First-principles data

formula  symmetry  system  theory  remark  result  measured
Ca2Pt4ZnSi3  #115  neutral Ca-on-Zn antisite, 40 atoms per supercell  WC  -  DOS near EF (about ±0.4 eV) 0.501 states/eV per atom  -
VNbO4  #88  (001) slab, 7.6 Å slab  DFT (r2SCAN)  -  largest atomic spin magnetic moment 1.577 Bohr magnetons  -
TeSe2  C2  neutral Se vacancy, 24-atom cell, Te-rich  r2SCAN+D3(BJ)  -  ΔEf 1.2 eV  -
AgCu2PS4  #31  Au substitutional on P, site fraction 1/4  TM  -  calculated width of the largest electronic gap close to EF 0.924 eV; calculated E_gap (HOMO-LUMO) 0.000 eV  -
IrRhCoAl3  #99  -  DFT-PBEsol  -  DOS near EF (about ±0.2 eV) 0.288 states/eV per atom; spin polarization near EF 10.54 %; arithmetic mean of the Voigt and Reuss shear moduli 122.5 GPa; Hill-averaged Young's modulus 309.1 GPa; single-crystal elastic constant C11 353.6 GPa; single-crystal elastic constant C12 146.9 GPa  -
TaIrCo  #194  (10-10) slab, 11.0 Å slab  N12  -  DOS near EF (about ±0.2 eV) 0.757 states/eV per atom  -
Ti3Ta4NbC4  #156  neutral Nb monovacancy, 48 atoms per supercell  DFT (r2SCAN)  -  mean radial shift ⟨Δr⟩ of the defect's first neighbours (negative if inward) 0.062 Å; largest displacement magnitude among host-lattice atoms 0.097 Å  -
pyrite-type SnO2  Pa-3  -  SCAN+rVV10  -  calculated width of the largest electronic gap close to EF 1.600 eV; calculated E_gap (HOMO-LUMO) 1.600 eV  SnO2 (P42/mnm): band gap = 3.3 eV (powder, diffuse-reflectance absorption edge)
Y4PdAg2Ga  #166  (10-10) slab, 7.2 Å slab  HISS  doubtful: it includes the strain energy of another functional's geometry  γ_surf 1.2 J/m2  -
MnFe3Co2  #65  (010) slab, 17.9 Å slab  DFT-PBEsol  -  calculated band gap Eg 0.0 eV  -
RuPdGaAl  #216  Ni substitutional on Al, 25% Ni doping  DFT (r2SCAN)  -  a-axis lattice constant 6.003 Å; avg. dopant–NN distance (8 neighbors) 2.604 Å; ΔV_atom/V_atom -1.201 %  -
Sr2N2F  C2/c  -  DFT (r2SCAN)  -  a-axis lattice constant 13.47 Å; unit-cell edge length b 4.260 Å; unit-cell parameter c 6.560 Å; crystal density 4.120 g/cm^3; average nearest-neighbour interatomic distance 2.007 Å; angle between the a and c axes of the conventional cell 107.9 degrees  -